DFT results

Within DFT-LDA, tetragonal Fe2 In2 Ir2 Ti1 Zr1 (P-4m2, tetragonal) (fixed ZrTiFe2Ir2Al2 cell) is found to have a N(E) within ~0.2 eV of E_F of 0.223 states/eV per atom. Heusler MnCo2Ge (under biaxial strain of -1% in the (111) plane) was studied in rVV10, where its N(E) within ~0.2 eV of E_F equals 0.313 states/eV per atom, its average electron speed at the Fermi level equals 5.111 10⁵ m/s, its spin polarization near E_F equals 98.97 % and its highest spin magnetic moment among all atomic sites equals 2.935 μB. As measured, unstrained MnCo2Ge (Fm-3m) has an ordered moment of 3.25 μB (for Mn, XMCD). Within r²SCAN-L, cubic intermetallic WIrCoCu (F-43m, cubic) (at 4 GPa) is found to have a N(E) within ~0.2 eV of E_F of 0.497 states/eV per atom, an average electron speed at the Fermi level of 3.078 10⁵ m/s, a spin polarization near E_F of 76.33 % and a highest spin magnetic moment among all atomic sites of 1.099 μB. Within DFT (PBEsol), orthorhombic intermetallic IrGa (Pnma, orthorhombic) is found to have a N(E) within ~0.2 eV of E_F of 0.482 states/eV per atom.